Simulation summary

Q: What does HSE06+D3 give for W2Al3Bi3Se13 (P312) (no spin)?
A: The formation energy is -0.58 eV per atom.

In experiments on BaZnOS (Cmcm), the volume is 19.47 Å³/atom (240 K, diffraction).
Task: estimate the HSE06 hybrid DFT result for BaZnOS (Cmcm).
Answer: volume 19.6 Å³ per atom

Q: What does PBEsol, with HSE06's band energies give for B1 MgSe (carriers: holes)?
A: The hole mobility from full matrix elements, along the best axis is 28 cm²/(V s), the weighted hole mobility, the mobility times the density-of-states mass to the power 3/2 is 50 cm²/(V s), the size of the Seebeck coefficient with 10¹⁸ holes per cm³, by that model is 490 μV/K, the acoustic phonons' share of the holes' resistance, to the nearest 5% is 10 % and the holes' density-of-states mass on HSE06's bands is 1.48 mₑ.

Q: What does r2SCAN+rVV10 give for MoBi23Se30S6 (Cm)?
A: The bulk modulus is 33 GPa.

Q: What does r2SCAN meta-GGA give for the (210) surface of K3NaO (Pm-3m)?
A: The work function is 2.13 eV.

Q: What does r2SCAN+rVV10 give for Li6CdTe4 (Fd-3m)?
A: The density is 3.86 g/cm³, the energy above competing phases is 108 meV/atom, the cohesive energy is 2.86 eV/atom and the states at Fermi level is 0.09 per eV per atom.

Task: estimate the HSE06+D3 result for N8H32ClO32I7 (P1).
Answer: computed band gap 4.16 eV

Task: estimate the r2SCAN meta-GGA result for the (010) facet of BeCu3LiSi2SeS6 (Cc).
Answer: ionization energy 4.37 eV

Q: What does r2SCAN meta-GGA give for the neutral Cu vacancy in SnCdCu2Se3S (Cm) (Cu-rich)?
A: The formation energy is 0.33 eV.

Q: What does r2SCANh give for W2Sb4O13 (P1)?
A: The volume is 13.4 Å³ per atom.

Task: estimate the r2SCAN meta-GGA result for the (100) facet of Al5Ir5Os5Ti2ZrHf2 (I-4m2).
Answer: surface energy 2.71 J/m²

Task: estimate the r2SCAN meta-GGA result for Zr7C3O6 (P-31m).
Answer: computed band gap 0.00 eV

Q: What does r2SCAN+U give for Ti8O13 (R-3)?
A: The computed least direct gap is 1.05 eV.

Q: What does r2SCAN+rVV10 give for H at an interstitial site in GaIn2Rh (P4_2/mnm)?
A: The binding energy of one added H atom is -0.38 eV, the volume that one added H atom takes up is 2.8 Å³ and the change of the cell's net moment with one H atom added is 0.00 μB.

Task: estimate the r2SCAN+D4 result for Y5Cu2O4(OH)2Se2S2 (R-3m).
Answer: computed band gap 0.00 eV

Q: What does r2SCAN meta-GGA give for PdNi5 (Cmmm)?
A: The magnetic moment is 0.69 μB per atom.

Q: What does r2SCAN meta-GGA give for the (241) surface of Cs4Li4Cu2Ga2Se5S3 (C2) (remark: may be polar)?
A: The surface energy is 0.33 J/m².

Task: estimate the r2SCAN+rVV10 result for LiNa2Sb (P6_3/mmc).
Answer: computed band gap 1.28 eV

Task: estimate the r2SCAN+rVV10 result for KSiTe2 (P42/n).
Answer: formation energy -0.57 eV per atom

Q: What does r2SCAN meta-GGA give for trigonal BaSi2 (P-3m1) (face: (0 0 1))?
A: The mean surface energy of the equilibrium shape is 0.50 J/m², the share of the equilibrium shape on its main form of face is 27 %, the flatness of the equilibrium shape is 1, the elongation of the equilibrium shape is 1.39, the sphericity of the equilibrium shape is 0.93 and the formation energy of a 5 nm particle is -0.321 eV per atom.

Q: What does r2SCAN meta-GGA give for the (301) facet of umangite (Cu3Se2)?
A: The surface energy is 0.40 J/m².

Q: What does RPBE give for the (100) facet of InPt2K2 (Immm) (remark: relaxed again to a volume 11% larger than its try's)?
A: The adsorption energy of O by RPBE is 0.94 eV, the adsorption energy of CO by RPBE is -1.20 eV and the adsorption energy of O less that of CO by RPBE is 2.15 eV.

Task: estimate the HSE06 hybrid DFT result for Al2CuAgTe4 (I-4).
Answer: computed least direct gap 2.07 eV

Q: What does r2SCAN meta-GGA give for NbLi3O4 (P2/c)?
A: The density is 3.97 g/cm³ and the cohesive energy is 5.44 eV/atom.

Task: estimate the r2SCAN meta-GGA result for Ni3CoSi8 (Pm-3m).
Answer: formation energy -0.41 eV per atom

Task: estimate the r2SCAN meta-GGA result for Ga2Zn3N4 (P6_3mc).
Answer: magnetic moment 0.00 μB per atom

Q: What does r2SCAN+rVV10 give for the (10-14) surface of CaBe2Te2 (R-3m)?
A: The work function is 2.78 eV.

Task: estimate the r2SCAN meta-GGA result for IrBaTe2 (P4/nmm).
Answer: magnetic moment 0.00 μB per atom

Task: estimate the r2SCAN+U+rVV10 result for Ni2GeTc2TeO14 (P-31c).
Answer: magnetic moment 0.00 μB per atom

Q: What does HSE06 hybrid DFT give for Mo2Na2S3 (P-1)?
A: The computed least direct gap is 2.05 eV and the computed band gap with spin-orbit coupling is 1.93 eV.

Task: estimate the r2SCAN+rVV10 result for Ag2HgSnS4 (Pmn21).
Answer: magnetic moment 0.00 μB per atom

Q: What does r2SCAN meta-GGA give for Mn2InN (R-3m)?
A: The shear modulus is 44 GPa and the Young's modulus is 113 GPa.